At the PBEsol level, KSmSe2 in R-3m (+1% uniaxial strain along [11-20]) shows a c lattice constant of 22.41 Å, a volumetric mass density of 4.855 g/cm3, an average distance from each atom to its closest neighbor of 3.008 Å, a smallest first-neighbour distance of potassium of 3.301 Å, a longest K bond length in the first coordination shell of 3.308 Å and a ⟨ε<sub>⊥</sub>⟩ of -0.322 %.

At the r²SCAN+D3(BJ) level, C<sub>5</sub>H<sub>12</sub>N<sub>2</sub>S in No. 14 (remark: doubtful: two programs disagree under rVV10) shows a c lattice constant of 8.143 Å.

According to r2SCAN, NiCoP in No. 129 (+1.5% isotropic strain within the (100) plane) has a c lattice constant of 5.758 Å, a volumetric mass density of 7.616 g/cm3, an average distance from each atom to its closest neighbor of 2.157 Å, a smallest first-neighbour distance of nickel of 2.245 Å, a longest Ni bond length in the first coordination shell of 2.373 Å and a strain along the (100) plane normal of -1.591 %.

According to PBEsol, TaFeLaBaO<sub>6</sub> in No. 82 (uniaxial strain ε = -2.4% along [100]) has a c lattice constant of 8.223 Å, a volumetric mass density of 7.900 g/cm3, an average distance from each atom to its closest neighbor of 2.114 Å, a smallest first-neighbour distance of oxygen of 1.985 Å, a longest O bond length in the first coordination shell of 2.115 Å and a ⟨ε<sub>⊥</sub>⟩ of 0.773 %.

At the r2SCAN level, K<sub>2</sub>TeBrCl<sub>5</sub> in No. 107 (uniaxial strain ε = +2.4% along [100]) shows a c lattice constant of 10.29 Å, a volumetric mass density of 2.794 g/cm3, an average distance from each atom to its closest neighbor of 2.800 Å, a smallest first-neighbour distance of bromine of 2.690 Å, a longest Br bond length in the first coordination shell of 2.690 Å and a ⟨ε<sub>⊥</sub>⟩ of -0.651 %.

At the rev-vdW-DF2 level, HgPb<sub>2</sub>S<sub>2</sub>Cl<sub>2</sub> in No. 12 (remark: doubtful) shows a c lattice constant of 8.263 Å.

At the PBEsol level, In<sub>5</sub>MnLa in No. 123 (+0.5% isotropic strain within the (100) plane) shows a c lattice constant of 7.640 Å, a volumetric mass density of 7.653 g/cm3, an average distance from each atom to its closest neighbor of 2.916 Å, a smallest first-neighbour distance of manganese of 2.757 Å, a longest Mn bond length in the first coordination shell of 2.771 Å and a strain along the (100) plane normal of -0.313 %.

According to r2SCAN, BaLi<sub>2</sub>SiO<sub>4</sub> in No. 121 (-2% isotropic strain within the (100) plane) has a c lattice constant of 6.888 Å, a volumetric mass density of 4.186 g/cm3, an average distance from each atom to its closest neighbor of 1.863 Å, a smallest first-neighbour distance of lithium of 2.037 Å, a longest Li bond length in the first coordination shell of 2.142 Å and a strain along the (100) plane normal of 1.977 %.

According to r2SCAN, Pt2Si3 in P63/mmc (+1% uniaxial strain along [11-20]) has a c lattice constant of 12.01 Å, a volumetric mass density of 9.880 g/cm3, an average distance from each atom to its closest neighbor of 2.464 Å, a smallest first-neighbour distance of silicon of 2.420 Å, a longest Si bond length in the first coordination shell of 2.745 Å and a ⟨ε<sub>⊥</sub>⟩ of -0.380 %. Experimentally, Pt2Si3 (P63/mmc) has a = 3.841, c = 11.924 Å (film, X-ray diffraction).

At the HSE06 level, tetragonal TiCaO<sub>3</sub> in No. 140 (uniaxial strain ε = +1.6% along [100]) shows a c lattice constant of 7.725 Å, a volumetric mass density of 4.016 g/cm3, an average distance from each atom to its closest neighbor of 2.040 Å, a smallest first-neighbour distance of calcium of 2.442 Å, a longest Ca bond length in the first coordination shell of 2.724 Å and a ⟨ε<sub>⊥</sub>⟩ of -0.362 %. Experimentally, unstrained TiCaO3 (Pnma) has a density of 3.98 g/cm³ (298 K). Experimentally, unstrained TiCaO3 (tetragonal I4/mcm) has a = 5.498, c = 7.783 Å (high-temperature phase, above 1498 K transition).

According to r2SCAN, Sc4CoCu2Ga in R-3m (-1.2% biaxial strain in the (10-10) plane) has a c lattice constant of 22.10 Å, a volumetric mass density of 5.439 g/cm3, an average distance from each atom to its closest neighbor of 2.697 Å, a smallest first-neighbour distance of gallium of 2.839 Å, a longest Ga bond length in the first coordination shell of 3.232 Å and a strain along the (10-10) plane normal of 1.087 %.

According to r2SCAN, BaCu2O2 in I41/amd (-1% uniaxial strain along [100]) has a c lattice constant of 10.10 Å, a volumetric mass density of 6.000 g/cm3, an average distance from each atom to its closest neighbor of 1.992 Å, a smallest first-neighbour distance of barium of 2.624 Å, a longest Ba bond length in the first coordination shell of 2.869 Å and a ⟨ε<sub>⊥</sub>⟩ of 0.257 %. As measured, unstrained BaCu2O2 (I41/amd) has a = 5.722, c = 10.064 Å (diffraction).